{"compound": "WMoS2Te2", "space_group": "P3m1", "method": "PBE+D3(BJ)", "cell volume per atom [Å^3/atom]": 20}
{"compound": "bismuth tetrathiophosphate", "space_group": "I-4", "method": "PET-OMAD-S+D3(BJ) (machine-learned potential)", "formation enthalpy [eV/atom]": -0.4}
{"compound": "InAlO3", "space_group": "P63/mmc", "system": "on the lattice of InGaO3", "method": "GGA-PBE", "lowest zone-center optical phonon frequency (negative if imaginary) [cm-1]": 85.50}
{"compound": "CdSc2O4", "space_group": "Fd-3m", "method": "GGA-PBE", "lowest zone-center optical phonon frequency (negative if imaginary) [cm-1]": 120.7, "relative permittivity ε_r (electronic contribution, averaged over directions)": 4.589, "isotropically averaged refractive index n(λ → ∞)": 2.142, "Δn (n_e − n_o)": 0.000}
{"compound": "ZrHfTi2O8", "space_group": "P-1", "system": "+2% biaxial strain in the (001) plane", "method": "GGA-PBE", "hole effective mass (harmonic mean over directions) [m0]": 4.553, "elastic strain energy [meV per atom]": 8.810, "average of the two in-plane principal stresses (tension taken as positive) [GPa]": 6.119}
{"compound": "TiO2", "space_group": "P3221", "method": "PBEsol0", "calculated minimum direct band gap [eV]": 5.772, "experimental value": "TiO2 (anatase, I41/amd): smallest direct gap = 3.98 eV (experiment quoted from earlier work)"}
{"compound": "LuGaAl2O6", "space_group": "R3", "method": "GGA-PBE", "remark": "doubtful", "hole effective mass (harmonic mean over directions) [m0]": 3.247}
{"compound": "Nd-Co-Zn-Sn compound Nd2Co2Zn3Sn", "space_group": "Cmcm", "method": "GGA-PBE", "cell volume per atom [Å^3/atom]": 20}
{"compound": "NaLi5Bi2", "space_group": "P3m1", "system": "on the lattice of NaLi5Sb2", "method": "DFT-LDA", "calculated minimum direct band gap [eV]": 0.683}
{"compound": "cobalt nickel silicide (CoNiSi4)", "space_group": "R-3m", "system": "under uniaxial strain of -0.5% in the [1-100] direction", "method": "SevenNet-0 (machine-learned potential)", "elastic strain energy [meV per atom]": 0.052, "longitudinal stress in uniaxial tension (+) or compression (−) [GPa]": -0.267}
{"compound": "mercury zinc telluride (HgZnTe2)", "space_group": "Pmn2_1", "method": "PET-OMAD-S (machine-learned potential)", "remark": "doubtful: it includes the strain energy of another functional's geometry", "formation enthalpy [eV/atom]": -0.1}
{"compound": "niobium monophosphide", "space_group": "P-6m2", "system": "at the lattice parameters of MoP", "method": "LDA+SOC", "mean density of states in a window of roughly ±0.2 eV centred on E_F [states/eV per atom]": 0.297, "average Fermi velocity [10⁵ m/s]": 3.676}
{"compound": "zirconium disulphide", "space_group": "I4_1/amd", "method": "GGA-PBEsol", "formation enthalpy [eV/atom]": -1.5, "experimental value": "ZrS2 (hexagonal, P-3m1): formation enthalpy = -1.995 eV/atom (298 K)"}
{"compound": "Ga3P2As", "space_group": "P3m1", "method": "r²SCAN", "remark": "without LO-TO splitting", "highest-frequency Γ mode without LO–TO splitting [cm-1]": 374}
{"compound": "Y2CdP2Br2", "space_group": "R3m", "system": "(0001) plane strained biaxially by +1.5%", "method": "PET-MAD-S 1.6 (machine-learned potential)", "elastic strain energy [meV per atom]": 3.763, "average of the two in-plane principal stresses (tension taken as positive) [GPa]": 1.347}
{"compound": "cadmium manganese telluride (CdMnTe2)", "space_group": "Pm", "method": "rSCAN", "magnetization M [μB/atom]": 0.0}